We ran HSE12s on Cu2HgSnTe4 (I-42m) and found that its calculated minimum direct band gap is 0.450 eV.
We ran PBE0 on Cd$_3$PbSeTe$_3$ (R3m) and found that its calculated minimum direct band gap is 2.441 eV.
When ScInBrI$_3$ (P1) (on the lattice of AuScBrI3) is calculated with r2SCAN+rVV10, the calculated minimum direct band gap is 1.520 eV.
When SrHOF (P6$_3$mc) (+4.5% shear strain between [1-100] and [11-20]) is calculated with WC, the calculated minimum direct band gap is 4.748 eV.
We ran DFT (PBEsol) on ordered In$_{0.2}$Ga$_{0.2}$Al$_{0.6}$Sb (R3m) (+1.5% biaxial strain in the (0001) plane) (remark: doubtful: the gap is so narrow that the bands may be crossed or inverted) and found that its calculated minimum direct band gap is 0.075 eV.
We ran hybrid DFT (HSE06) on Cs2BaCd2Se4 (C2/m) and found that its calculated minimum direct band gap is 2.397 eV.
We ran evGW0@r2SCAN on La2SiBr2 (P-3m1) and found that its calculated minimum direct band gap is 0.805 eV.
Experimentally, CdAgCsS2 (alloy, I4/mmm) has a band gap of 2.42 eV (diffuse reflectance). When CdAgCsS$_2$ (I$\bar{4}$m2) is calculated with GW (G0W0@r2SCAN), the calculated minimum direct band gap is 2.216 eV and the median optical transition energy is 7.151 eV.
We ran DD-r2SCANH on Ti$_2$Sc$_2$O$_7$ (Fd$\bar{3}$m) (at 16 GPa) and found that its calculated minimum direct band gap is 4.176 eV.
When hemusite (MoSnCu$_6$S$_8$) (at 2 GPa) is calculated with hybrid DFT (HSE06), the calculated minimum direct band gap is 1.896 eV and the reciprocal of the direction-averaged inverse hole effective mass is 0.586 m0.
We ran DFT-LDA on C$_8$H$_8$Br$_4$ (P2$_1$/c) (+2.25% biaxial strain in the (001) plane) and found that its calculated minimum direct band gap is 3.342 eV.
We ran evGW0@r2SCAN on ordered GaCl$_{0.5}$Br$_{2.5}$ (Pm) (remark: doubtful: differences from other cells or methods may come from unequal k-meshes, smearings or other settings) and found that its calculated minimum direct band gap is 6.826 eV.
We ran B3PW91 on Al2CuAgO4 (P-6m2) and found that its calculated minimum direct band gap is 3.972 eV.
When TeO2 (alpha-TeO2 (paratellurite), P41212) is measured, the smallest direct gap is 3.79 eV (powder, diffuse reflectance spectroscopy). We ran HSE06+D3(BJ) on tellurium dioxide (C2) and found that its calculated minimum direct band gap is 3.962 eV.
We ran r2SCAN0 on Al$_4$In$_2$As$_5$Sb (P3m1) and found that its calculated minimum direct band gap is 2.102 eV.
We ran HSEsol on Zn$_3$Hg$_3$Se$_4$Te$_2$ (P3m1) (-3% uniaxial strain along [0001]) and found that its calculated minimum direct band gap is 0.507 eV.
We ran HSEsol on SnTi$_2$Pb$_3$O$_9$ (Cm) and found that its calculated minimum direct band gap is 3.770 eV.
As measured, Xe (fcc, Fm-3m) at ambient pressure has a band gap of 9.3 eV. When xenon (Im$\bar{3}$m) (at 1.5 GPa) is calculated with GW (G0W0@HSE06), the calculated minimum direct band gap is 9.463 eV and the median optical transition energy is 12.97 eV.
When ordered MgPbS$_{0.5}$Se$_{1.5}$ (P3m1) is calculated with MS1, the calculated minimum direct band gap is 1.902 eV.
We ran hybrid DFT (HSE06) on Ag$_2$GeTe$_3$ (Cmc2$_1$) (-4.5% biaxial strain in the (100) plane, other dimensions held) and found that its calculated minimum direct band gap is 0.933 eV, its strain energy per atom is 41.06 meV atom⁻¹ and its mean biaxial stress (tension positive) is -4.669 GPa.
In experiments on BiNbO4 (P-1), the optical gap is 3.36 eV (at an unstated temperature, by diffuse reflectance, on a polycrystal). We ran hybrid DFT (HSE06) on bismuth niobate (C2/c) (-1.5% biaxial strain in the (010) plane) and found that its calculated minimum direct band gap is 3.818 eV, its strain energy per atom is 6.077 meV atom⁻¹ and its mean biaxial stress (tension positive) is -4.752 GPa.
We ran SG4 on C$_6$H$_{18}$Si$_2$Se (C2/c) and found that its calculated minimum direct band gap is 4.458 eV.
When Bi2Cu3KRb2 (R-3m) (cell parameters taken from Rb2KCu3Sb2) is calculated with hybrid DFT (HSE06), the calculated minimum direct band gap is 1.809 eV and the median optical transition energy is 3.550 eV.
When ScZrTaO6 (P-31c) (on the lattice of ScTiTaO6) is calculated with HLE17, the calculated minimum direct band gap is 3.963 eV.
As measured, K2Ti4O9 (C2/m) at ambient pressure has a band gap of 3.54 eV (optical absorption edge). When potassium tetratitanate (C2/m) (at 4 GPa) is calculated with DD-r2SCANH, the calculated minimum direct band gap is 6.036 eV.
When HgN4H8Cl2 (C2/m) is calculated with DFT (PBEsol), the calculated minimum direct band gap is 2.899 eV.
When CaGeP$_2$O$_8$ (C2/c) is calculated with hybrid DFT (HSE06), the calculated minimum direct band gap is 6.541 eV and the median optical transition energy is 13.62 eV.
We ran GW (G0W0@r2SCAN) on CuSr$_2$O$_2$I (R$\bar{3}$m) (-2.4% biaxial strain in the (0001) plane) and found that its calculated minimum direct band gap is 3.847 eV.
When potassium pentaselenide (C2/m) (at 2 GPa) is calculated with DFT (r2SCAN), the calculated minimum direct band gap is 1.221 eV.
When C$_{18}$H$_{10}$Cl$_2$O$_2$Se$_2$ (P$\bar{1}$) is calculated with HLE17, the calculated minimum direct band gap is 1.346 eV.
When TiPb$_2$O$_4$ (I4/mmm) is calculated with DD-RSH-CAM, the calculated minimum direct band gap is 2.940 eV.
We ran hybrid DFT (HSE06) on Zn2PbSe4 (I-4) (on the lattice of Zn2SnSe4) and found that its calculated minimum direct band gap is 0.873 eV.